DFT results

1. LiN2 (space group P63/mmc, #194): HSE theoretical bandgap 0.00 eV
2. GeSb4Se4 (space group P-3m1, #164): r²SCAN formation energy of the most stable exchange antisite pair 0.00 eV
3. BeGeN2(210) (space group Pna21, #33): r²SCAN surface energy σ 2.29 J/m2
4. LaMo6Se4S4 (space group P1): r²SCAN hydrogen adsorption energy calculated with the r²SCAN functional 0.03 eV, chlorine adsorption energy calculated with the r²SCAN functional -1.69 eV, difference in adsorption energies (H minus Cl) at the r²SCAN level 1.71 eV
5. SbZr2 (space group I4/mmm, #139): r2SCAN+rVV10 surface energy of the most stable facet and termination 1.30 J/m2, WF of the most easily formed facet in its most stable termination 4.32 eV
6. CaSc2O4 (space group Pnma), compare: mixture: RPBE volume calculated with the RPBE functional 12.36 Å3/atom, energy of formation E_f at the RPBE level -3.186 eV/atom [expt.: volume 11.80 Å³/atom (diffraction)]
7. NiPSe3 (space group C2/m, #12): HSE theoretical smallest direct band-gap energy E_g,dir 2.42 eV [expt.: optical gap 1.2 eV]
8. SbV2 (space group I4/mmm, #139), no spin: r²SCAN volume per atom 17.3 Å3/atom
9. Pr5NiSb2 (space group Pbam): r2SCAN+rVV10 shear modulus μ 30 GPa, Young modulus 78 GPa
10. KMg5Sn2 (space group R-3m, #166): r²SCAN volume per atom 27.5 Å3/atom
11. AlLiSe2 (space group Pna21, #33): HSE volume per atom 23.4 Å3/atom
12. Ac4GeSe3 (space group I4/mmm): r2SCAN+rVV10 elongation ratio of the Wulff shape 1.02, particle flatness (Wulff model) 1, average surface energy γ_avg of the Wulff particle 0.74 J/m2, formation energy at a particle size of 5 nm -1.727 eV/atom
13. Ca3O6W (space group R3, #146): r2SCAN+rVV10 net spin moment 0.00 μB/atom
14. Bi4Se7Si (space group P-3m1, #164): the study of doping limits (r2SCAN+rVV10, against HSE06's band edges) n-type pinning energy below the CBM 1.54 eV, E_F − E_V at the p-type doping limit 2.14 eV
15. Co2Fe5(21-37) (space group R-3m, #166): r²SCAN work function Φ 4.17 eV
16. Zr3TlN (space group Pm-3m), no spin: r²SCAN mass per unit volume 8.90 g/cm3, cohesive energy 5.63 eV/atom, density of states at the Fermi energy 0.847 per eV per atom
17. Ir3Lu2Ru (space group P63/mmc, #194): r2SCAN, from the Fermi surface ⟨ħω_p⟩ 3.60 eV
18. InO3Ta (space group C2/m, #12): HSE formation energy from the elements -2.28 eV/atom
19. Mg5O6V (space group C2/m, #12), start: r²SCAN: G0W0@r2SCAN E_g (G0W0/r2SCAN) 3.86 eV, minimum spin-conserving direct band gap (r2SCAN+G0W0) 3.93 eV, exchange splitting of the conduction band minimum from G0W0 on top of r2SCAN 0.00 eV, VBM spin splitting from G0W0 with an r2SCAN starting point 0.00 eV
20. Al2NbTi3(11-20) (space group P-3m1, #164): r²SCAN hydrogen adsorption energy calculated with the r²SCAN functional -1.23 eV
21. O6Si2Ti(100) (space group C2/c, #15): r2SCAN+rVV10 surface energy σ 0.94 J/m2
22. ClSSr (space group Immm, #71): PBEsol, at the ground state's structure estimated E_C − E_5d(Ce³⁺) 0.78 eV
23. Mn2Os7 (space group P-3m1, #164): r²SCAN mass per unit volume 19.22 g/cm3, energy relative to competing phases 305 meV atom⁻¹, cohesive energy 6.78 eV/atom, density of states at the Fermi energy 0.64 per eV per atom
24. AlCaNi3Zn (space group P2/m, #10): r²SCAN shear modulus μ 58 GPa, Young modulus 148 GPa
25. ClF2Gd (space group Cmcm, #63): HSE theoretical bandgap 6.43 eV
26. IrN2 (space group P21/c), interstitial Al: r2SCAN, against HSE06's band edges ionization energy of the deepest defect level, measured from the nearer band edge 0.54 eV
27. SiW (space group P4/nmm, #129): r²SCAN mass per unit volume 12.59 g/cm3, energy relative to competing phases 6 meV atom⁻¹, cohesive energy 6.55 eV/atom, density of states at the Fermi energy 0.19 per eV per atom
28. Ga2Mg14O17 (space group Fmm2, #42): r2SCAN+U formation energy from the elements -2.74 eV/atom
29. Ir2La5O12 (space group C2/m, #12): r²SCAN formation energy from the elements -2.81 eV/atom
30. Al5Sb3Te3 (space group Pmm2, #25): r2SCAN+rVV10 volume per atom 30.6 Å3/atom
31. SrNi4O8 (space group R-3m), start: r²SCAN: DFT (r2SCAN) r²SCAN bandgap before the G₀W₀ correction 0.29 eV
32. B3Ca4LuO10(010) (space group Cm, #8): band alignment (HSE06, as a correction to r2SCAN) (remark: from the mean of two faces 0.8 eV apart; a learned potential puts a cut that couldn't be used 0.33 J/m² lower) HSE06 conduction band offset relative to GaN 2.40 eV, E_v(GaN) − E_v at the HSE06 level 0.63 eV, HSE06 limiting barrier height from GaN at the most stable surface 0.63 eV